hcp hafnium metal by PBEsol → density of states within about 0.2 eV of the Fermi level 0.821 states/eV per atom, shear modulus (Hill average) 55.61 GPa, Young's modulus (Hill average) 143.7 GPa, elastic constant C11 189.4 GPa, elastic constant C12 76.49 GPa, elastic constant C13 74.25 GPa; vs measured: shear modulus 55.8 GPa (polycrystal, 293 K), Young's modulus 138 GPa (hexagonal, 298 K), C11 188.1 GPa (hexagonal, single crystal, 298 K), C12 77.2 GPa (single crystal, 298 K), C13 66.1 GPa (single crystal, 300 K)